Simulation summary

dibarium nitride in R-3m, No. 166 by PBEsol → volume per atom 33.8 Å³ per atom [experiment: volume = 35.03 Å³/atom (293 K, diffraction)]
NiFe2As(100) surface in I4/mmm, No. 139, slab thickness = 7.0 Å by r2SCAN → surface energy γ 1.73 J/m²
RhRuTe4 in P2_1/c, No. 14 by HISS → density of states within about 0.4 eV of the Fermi energy 0.427 states/eV per atom
RuOsP4(110) surface in P2/m, No. 10, slab thickness = 12.6 Å by PBEsol → surface energy γ 1.81 J/m²
CuIrSrO5 in C2/c, No. 15, Va_Ir^× center, 32-atom supercell, referenced to the pure elements by LDA (remark: doubtful: it includes the strain energy of another functional's geometry) → energy of formation 6.73 eV
Co5Nb4Sb5 in I-4, No. 82, Ti_Nb center, site fraction 1/8 by MS0 → theoretical max. energy gap near EF 0.680 eV, theoretical occupied-unoccupied gap 0.206 eV
Nb2Hf2CN3 in P4/mmm, No. 123, Hf_Nb^× center, 32-atom simulation cell by r2SCAN → average displacement of first-nearest-neighbor atoms away from the defect site -0.015 Å, maximum host-atom displacement 0.029 Å
Mg2Cd3S4Se in R3m, (11-20) surface, 8.2 Å film by r2SCAN → ionization energy 6.29 eV
MgScGa in P63/mmc, (10-10) surface, 4.1 Å film by optB88-vdW → E_vac − EF 3.52 eV
Al2Sr3Ge4 in C2/m, No. 12 by r2SCAN → average Sr nearest-neighbor distance 3.141 Å
TaNaN2(110) surface in I-42d, No. 122, slab thickness = 11.3 Å by HSE06 → mean nearest-neighbour (NN) spacing 2.030 Å, z_max − z_min of the slab's atomic positions 9.824 Å, closest atom–atom distance 1.782 Å
Y2ScGe2 in P4/mbm, (101) surface, 9.1 Å film by r2SCAN → density of states within about 0.2 eV of the Fermi energy 0.722 states/eV per atom
SrGe2P2 in R-3m, Si substituting for P, 1 in 14 by rVV10 → density of states within about 0.4 eV of the Fermi energy 0.123 states/eV per atom
tantalum pentoxide in Cmmm, No. 65, Ag_Ta center, site fraction 1/8 by r2SCAN → substitution energy 14.52 eV
ScKSeTe(11-20) surface in R3m, No. 160, slab thickness = 4.1 Å by AM05 → ionization energy 4.82 eV
β-uranium sesquinitride(0001) surface, slab thickness = 11.3 Å by r2SCAN → surface energy γ 1.25 J/m²